Calculated properties

Crystal  Space group  System  Functional  Remark  Result  measured
Zr₃HfBa₄O₁₂  Im3̄m, cubic  +2% biaxial strain in the (001) plane, other dimensions held  DFT-LDA  -  electron effective mass m* 0.48 m_0  -
ferruccite (sodium borofluoride)  Cmcm, orthorhombic  +2% biaxial strain in the (001) plane, other dimensions held  PET-OMat-S (machine-learned potential)  -  strain energy 1.530 meV per atom; mean in-plane stress (negative in compression) 0.906 GPa  -
2H-carborundum  -  at 10 GPa  DFT (PBE)  -  low-frequency dielectric constant 10.3  SiC (4H, P63mc) at ambient pressure: static permittivity 10
ZrSb₂ (zirconium diantimonide)  Fddd, orthorhombic  -0.75% biaxial strain in the (100) plane  DFT (PBE)  -  longest Sb bond length in the first coordination shell 3.241 angstrom; strain perpendicular to the (100) plane 0.584 %  -
La2FeAlO6  Fm-3m  -  DFT (PBE)  -  magnetic moment 0.50 μB per atom  -
SnGeSe2  Pmc21  +1% biaxial strain in the (001) plane  rev-vdW-DF2  -  a-axis length 4.073 angstrom; unit-cell edge length b 4.490 angstrom; lattice parameter c 11.29 angstrom; density ρ 5.620 g/cm^3; nearest-neighbor distance averaged over all atoms 2.640 angstrom; minimum distance from Sn to its nearest neighbors 2.808 angstrom  -
cubic perovskite caesium cadmium fluoride  Pm3̄m, cubic  -1% uniaxial strain along [110]  PET-MAD-S 1.6+D3(BJ) (machine-learned potential)  -  mean atomic volume 17.6 Å³/atom  -
bromargyrite (silver monobromide)  -  started as P21/m  DFT (PBEsol)  -  compression modulus 53 GPa  bulk modulus 40.7 GPa (298 K, adiabatic)
MoS₃ (molybdenum(VI) sulfide)  -  nanosheet  DFT-LDA  -  calculated minimum direct band gap 0.753 eV  -
Bi2FeAlO6  C2/m  at 4 GPa  DFT (PBEsol)  -  longest Al bond length in the first coordination shell 1.889 angstrom; volumetric strain -2.435 %  -
orthorhombic magnesium germanium nitride  -  +3% uniaxial strain along [010]  DFT (PBEsol)  -  mean atomic volume 11.9 Å³/atom  -
Pt₃Y₂EuGe₃  Imm2, orthorhombic  -  PBE+U  -  mean atomic volume 20.3 Å³/atom  -
TiZrC2  P4/mmm  on the lattice of TiTaC2  revPBE  -  density of states within about 0.2 eV of the Fermi energy 0.151 states/eV per atom; ⟨vF⟩ 4.914 10⁵ m/s; VRH shear modulus G 202.1 GPa; polycrystalline Young's modulus (Hill) 499.1 GPa; second-order elastic constant C11 570.6 GPa; second-order elastic constant C12 228.5 GPa  -
RbNiCl3  P63/mmc  +2% uniaxial strain along [0001]  DFT (PBEsol)  -  maximum site-projected spin moment 1.428 μB  unstrained RbNiCl3 (P63/mmc): ordered moment 1.3 μB (for Ni, at a low temperature, by neutron scattering)
VMo3Ge4Si4  Imm2  +2.4% biaxial strain in the (001) plane  DFT-LDA  -  density of states within about 0.4 eV of the Fermi energy 0.315 states/eV per atom  -
NaAg2AsS4  I-42m  -  SevenNet-l3i5 (machine-learned potential)  -  mean atomic volume 24.1 Å³/atom  -
Ga₃PAs₂  P3m1, trigonal  +1.5% biaxial strain in the (0001) plane  SevenNet-0 (machine-learned potential)  -  mean atomic volume 23.1 Å³/atom  -
GaSb (gallium(III) antimonide)  -  -1% biaxial strain in the (001) plane  DFT (PBEsol)  doubtful: the gap is so narrow that the bands may be crossed or inverted  calculated minimum direct band gap 0.105 eV  unstrained GaSb (zinc blende, F-43m): band gap 0.72 eV (300 K, optical absorption)
FeCaSr₂O₄  Pmmm, orthorhombic  -  r2SCAN meta-GGA  -  density of states within about 0.2 eV of the Fermi energy 0.164 states/eV per atom; spin polarisation in the vicinity of the Fermi level 35.67 %; maximum site-projected spin moment 3.463 μB  -
zinc-blende AlP  F-43m  +1% biaxial strain in the (110) plane, other dimensions held  HSE06 hybrid DFT  -  calculated energy gap 2.34 eV  unstrained AlP (F-43m): band gap 2.45 eV (300 K, indirect absorption edge)
GaIn₃Se₄  -  nanosheet, +1.2% uniaxial strain in its plane, at right angles to a shortest lattice vector  DFT (PBE)  doubtful  orientationally averaged effective hole mass (harmonic average) 2.750 m_0  -
Co3Cu3Sn2  Pmm2  -2.25% uniaxial strain along [010]  DFT (PBEsol)  -  magnetic moment 0.26 μB per atom  -
CaMg2N2  P-3m1  -  PET-OMAD-S (machine-learned potential)  -  mean atomic volume 13.0 Å³/atom  -
InRuLa₂O₆  I4/m, tetragonal  -  MACE-MPA-0 (machine-learned potential)  without LO-TO splitting  top zone-centre optical mode 630 1/cm  -